PBE0 predicts that RTA (RbTiO5As) has a unit cell dimension a of 13.289 Å, a lattice constant b of 6.696 Å and a lattice parameter c of 10.768 Å. Measurements on it find a = 13.261, b = 6.679, c = 10.769 Å (295 K, diffraction, on the paper's own axes).
vdW-DF3-opt2 predicts that Bi4Si3O12 (space group I-43d) has a bulk modulus B0 of 68 GPa.
vdW-DF2 predicts that V5Ge3 (space group I4/mcm, No. 140) has a magnetic moment of 0.00 μB per atom.
BEEF-vdW gives CuLa3GeSe7 (space group P63, No. 173) an E_form of -1.43 eV per atom.
optB86b-vdW gives VErO4 (space group I41/amd, No. 141) a bulk modulus B0 of 144 GPa. When it is measured, the bulk modulus is 134 GPa (single crystal, single-crystal XRD in helium).
SCAN predicts that NdPO4 (space group P21/c, No. 14) has an E_form of -3.30 eV per atom. In the lab, it shows a formation enthalpy of -1965 kJ/mol (monazite, powder, 298.15 K, high temperature drop solution calorimetry).
vdW-DF-cx gives ZnMn2As2 (space group P-3m1, No. 164) a unit cell dimension a of 3.879 Å and a lattice parameter c of 6.574 Å. As measured, ZnMn2As2 (P-3m1) has a = 4.099, c = 6.572 Å (diffraction).
LAK predicts that trigonal Cs3Sb2Cl9 (space group P321, No. 150) has a unit cell dimension a of 7.586 Å and a lattice parameter c of 9.344 Å. When Cs3Sb2Cl9 (P321) is measured, a = 7.633, c = 9.345 Å (diffraction).
PBE0 predicts that delta-CsPbI3 (space group Pnma) (on the r2SCAN+rVV10 structure) has a calculated VBM–CBM gap of 3.85 eV.
optB88-vdW predicts that La2MgTiO6 (space group P21/c) has a calculated smallest valence-to-conduction band separation at the same k-point of 3.21 eV.
optB86b-vdW predicts that perovskite CuKF3 (space group I4/mcm, No. 140) has a volume of 13.3 A^3/atom. In experiments on CuKF3 (I4/mcm), the volume is 13.48 Å³/atom (diffraction).
HSE06 gives half-Heusler MnNiSb (space group F-43m) an E_form of -0.45 eV per atom.